Calculated properties

Task: estimate the DFT-r2SCAN result for ZnGa$_2$O$_4$ (zinc gallium oxide) in Cmcm, #63.
Answer: ΔE$_f$ -1.88 eV per atom

Task: estimate the DFT-r2SCAN result for CaFePtSi2 in I-4m2.
Answer: ΔE$_f$ -0.65 eV per atom

Q: What does DFT-PBEsol give for U$_3$O$_8$ (uranium oxide) in Cmcm, #63?
A: The ΔE$_f$ is -3.14 eV per atom.
Measurements on U3O8 (alpha) find a formation enthalpy of -3574.8 kJ/mol, or -3.3682 eV/atom (298 K).

Q: What does r2SCAN+D3(BJ) give for Ag$_2$TeBr$_6$ in R$\bar{3}$, #148 (R-3 order with 33% unlike pairs)?
A: The ΔE$_f$ is -0.39 eV per atom.

Q: What does DFT-PBEsol give for ordered LaAs$_{0.125}$P$_{0.375}$Sb$_{0.5}$ in I4/mmm, #139?
A: The ΔE$_f$ is -1.33 eV per atom.

Task: estimate the rVV10 result for C$_5$H$_8$BrIN$_2$OTe in P$\bar{1}$, #2.
Answer: ΔE$_f$ -0.30 eV per atom

Task: estimate the DFT-r2SCAN result for Sn4AtI7 in Cm (remark: doubtful: it includes the strain energy of another functional's geometry).
Answer: ΔE$_f$ -0.69 eV per atom

Task: estimate the optB88-vdW result for ScSb (scandium antimonide) in P2$_1$3, #198 (remark: doubtful: it includes the strain energy of another functional's geometry).
Answer: ΔE$_f$ -0.75 eV per atom
In experiments on ScSb (Fm-3m), the formation enthalpy is -224 kJ/mol (298 K, direct synthesis calorimetry).

Task: estimate the DFT (LDA) result for BaAs2F8 in C2/m (remark: doubtful: it includes the strain energy of another functional's geometry).
Answer: ΔE$_f$ -2.74 eV per atom

Task: estimate the optPBE-vdW result for C14H4I6N4 in P-1.
Answer: ΔE$_f$ 0.08 eV per atom

Task: estimate the TPSS result for K$_3$MnO$_4$ (potassium manganese oxide) in I$\bar{4}$2m, #121 (remark: doubtful: it includes the strain energy of another functional's geometry).
Answer: ΔE$_f$ -1.65 eV per atom

Q: What does TPSS give for AuZn5 in F-43m (remark: doubtful: it includes the strain energy of another functional's geometry)?
A: The ΔE$_f$ is -0.02 eV per atom.

Task: estimate the r2SCAN+rVV10 result for InB3P4 in P-4m2 (remark: doubtful: it includes the strain energy of another functional's geometry).
Answer: ΔE$_f$ -0.19 eV per atom

Task: estimate the DFT-r2SCAN result for CoMo2Si2 in C2/m.
Answer: ΔE$_f$ -0.30 eV per atom

Q: What does vdW-DF3-opt1 give for CdHg4Se3STe in C2221 (remark: doubtful: it includes the strain energy of another functional's geometry)?
A: The ΔE$_f$ is -0.21 eV per atom.

Task: estimate the DFT-PBEsol result for ordered AlP$_{0.6}$As$_{0.4}$ in C2, #5.
Answer: ΔE$_f$ -0.52 eV per atom

Task: estimate the DFT-r2SCAN result for NaHSe in P2$_1$/m, #11.
Answer: ΔE$_f$ -0.71 eV per atom
As measured, NaHSe (phase not stated) has a formation enthalpy of -0.402 eV/atom (298 K).

Task: estimate the DFT-r2SCAN result for PbNb$_2$O$_6$ (lead niobium oxide) in Pmma, #51.
Answer: ΔE$_f$ -2.61 eV per atom

Task: estimate the vdW-DF-cx result for HfSn$_2$S$_5$Se in Cm, #8 (remark: doubtful: it includes the strain energy of another functional's geometry).
Answer: ΔE$_f$ -0.89 eV per atom

Q: What does MACE-MPA-0 (machine-learned potential) give for Si$_3$NbO$_8$ in Cmmm, #65?
A: The ΔE$_f$ is -2.00 eV per atom.

Q: What does DFT-r2SCAN give for Ca$_2$TiS$_2$Se$_2$ in I4/mmm, #139?
A: The ΔE$_f$ is -1.80 eV per atom.

Task: estimate the DFT (LDA) result for Co3Ni in P4/mmm.
Answer: ΔE$_f$ 0.01 eV per atom

Task: estimate the DFT (LDA) result for ordered PbS$_{0.2}$Se$_{0.2}$Te$_{0.6}$ in R3m, #160 (remark: doubtful: it includes the strain energy of another functional's geometry).
Answer: ΔE$_f$ -0.19 eV per atom

Q: What does DFT (LDA) give for intermetallic HfMn$_2$Al$_5$ in I4/mmm, #139 (remark: doubtful: it includes the strain energy of another functional's geometry)?
A: The ΔE$_f$ is -0.31 eV per atom.